According to DFT-HSE06, orthorhombic Ag2CaGeS4 in I222, no. 23 (+1.5% axial strain in the [100] direction) (remark: without LO-TO splitting) has a highest zone-center phonon frequency of 393 cm-1.
According to BEEF-vdW, orthorhombic S in Cmme, no. 67 has a lowest optical phonon at the zone centre (negative if imaginary) of 49.26 cm⁻¹.
According to DFT-r2SCAN, cubic Ca2Ge in Fm-3m, no. 225 has a volume of 30.7 Å³/atom. As measured, Ca2Ge (P63mc) has a volume of 31.39 Å³/atom (diffraction).
According to DFT (LDA), rhombohedral ZnAuNiSr in R3m, no. 160 (keeping the SrNiCuZn lattice) has a density of states within about 0.2 eV of the Fermi level of 0.383 states/eV per atom and a mean Fermi velocity of 5.605 10⁵ m/s.
According to r2SCAN+SOC, PtHg2Zn3 in P4/mmm has a density of states within about 0.2 eV of the Fermi level of 0.281 states/eV per atom.
According to DFT (LDA), rhombohedral Mo3AsP2 in R32, no. 155 has a density of states within about 0.4 eV of the Fermi level of 0.419 states/eV per atom and an energy of mixing from MoP and MoAs in the P-6m2 structure of 18.02 meV/atom.
At the DFT-PBEsol level, MgPt2In in I4/mmm (+3% biaxial strain in the (001) plane, other dimensions held) shows a lowest optical phonon at the zone centre (negative if imaginary) of 66.29 cm⁻¹.
According to DFT-r2SCAN, monoclinic NbScO4 in C2/m, no. 12 has a volume of 13.7 Å³/atom.
At the optB86b-vdW level, tetragonal Zn3AuPd2 in P4/mmm, no. 123 (+0.5% biaxial strain parallel to (001)) shows a density of states within about 0.2 eV of the Fermi level of 0.305 states/eV per atom, an energy relative to the unstrained cell of 0.131 meV/atom and a mean in-plane stress, positive in tension of 0.228 GPa.
At the MACE-MPA-0+D3(BJ) (machine-learned potential) level, RbBa2SbO in P4/mmm shows a shear modulus (Hill average) of 22.93 GPa, a Young's modulus (Hill average) of 57.77 GPa, an elastic constant C11 of 77.15 GPa, an elastic constant C12 of 28.21 GPa, an elastic constant C13 of 17.12 GPa and an elastic constant C33 of 81.71 GPa.
According to DFT-r2SCAN, triclinic ZnGaFe4 in P-1, no. 2 has a lattice constant a of 4.092 Å, a lattice constant b of 4.825 Å, a lattice constant c of 4.803 Å, a density of 8.140 g/cm³, a mean distance to the nearest neighbour of 2.480 Å and a mean distance from Zn to its 14 nearest neighbours of 2.670 Å.
According to PET-OMat-S (machine-learned potential), tetragonal WMoSr2O8 in I-4, no. 82 has a mean lattice thermal conductivity at 300 K of 2.023 W/(m K), a lattice thermal conductivity across the c axis at 300 K of 2.189 W/(m K), a lattice thermal conductivity along the c axis at 300 K of 1.690 W/(m K) and a mean lattice thermal conductivity at 300 K with a single isotope of each element of 2.037 W/(m K).
According to BLYP, monoclinic ordered InP0.5Sb0.5 in Cm, no. 8 (remark: doubtful: it includes the strain energy of another functional's geometry) has a formation energy of -0.20 eV/atom.
At the DFT-r2SCAN level, MgLuAlO4 in Imma shows a volume of 11.5 Å³/atom.
At the GW (G0W0 from HSE06) level, tetragonal Al2CuAgTe4 in I-4, no. 82 (+2% biaxial strain parallel to (100)) shows a calculated band gap of 2.18 eV.
According to MACE-MPA-0 (machine-learned potential), orthorhombic Pt4RhFe in Amm2, no. 38 has a lowest optical phonon at the zone centre (negative if imaginary) of 69.80 cm⁻¹.
At the DFT-r2SCAN level, tetragonal BeSr3N2O in P4/mmm, no. 123 shows a volume of 17.3 Å³/atom.
According to DFT-PBEsol, monoclinic Hf2SrBa3S8 in C2, no. 5 has a mean electronic relative permittivity of 4.981 and a long-wavelength refractive index (mean over directions) of 2.232.
According to DFT-r2SCAN, In4AlAsN2Sb2 in Cm has a formation energy of -0.11 eV/atom.
According to DD-RSH-CAM, rhombohedral ZnCs4Sb2 in R-3m, no. 166 has a calculated band gap of 1.85 eV.
At the DFT-r2SCAN level, orthorhombic GaAl2YN4 in Pmm2, no. 25 shows a lattice constant a of 3.266 Å, a lattice constant b of 6.659 Å, a lattice constant c of 4.529 Å, a density of 4.529 g/cm³ and a mean distance to the nearest neighbour of 1.960 Å.
At the DFT-HSE06 level, trigonal ScLaRb2S4 in P-3m1, no. 164 (keeping the Rb2YScS4 lattice) shows a calculated smallest direct gap of 3.232 eV.
At the DFT-PBEsol level, hexagonal AlCsSi in P-6m2, no. 187 (remark: without LO-TO splitting) shows a highest zone-center phonon frequency of 428 cm-1.
According to r2SCAN+D3(BJ), rhombohedral CaFCl in R-3m, no. 166 has a volume of 20.2 Å³/atom. In the lab, CaFCl (P4/nmm) shows a volume of 17.23 Å³/atom (diffraction).
At the DFT-HSE06 level, monoclinic Zn3Hg3SeS3Te2 in Cm, no. 8 shows a calculated band gap of 0.90 eV.
At the r2SCAN+D3(BJ)-ATM level, triclinic BaCl4 in P-1, no. 2 shows a lowest optical phonon at the zone centre (negative if imaginary) of 47.93 cm⁻¹, a mean electronic relative permittivity of 3.619 and a long-wavelength refractive index (mean over directions) of 1.902.
According to DFT-r2SCAN, orthorhombic HgSe in Cmc2_1, no. 36 has a highest zone-centre vibration of the computed cell of 174.5 cm⁻¹.
According to rev-vdW-DF2, triclinic Lu3LaS8 in P1, no. 1 has a hole mass (harmonic mean over directions) of 0.997 m_e.
At the DFT-PBEsol level, hexagonal Sc2SbBi in P6_3/mmc, no. 194 (at 1.5 GPa) shows a lowest optical phonon at the zone centre (negative if imaginary) of 59.97 cm⁻¹.
According to PET-OMAD-S (machine-learned potential), tetragonal Ga4BAs5 in I-4m2, no. 119 has a formation energy of -0.15 eV/atom.
According to DFT-PBEsol, monoclinic La6P2SeS3 in C2, no. 5 has a formation energy of -2.03 eV/atom.
According to HISS, Y2Cl2IBr3 in P1 (remark: doubtful: it includes the strain energy of another functional's geometry) has an energy of mixing from YClBr2 and YClI2 in the C2/m structure of 1.141 meV/atom.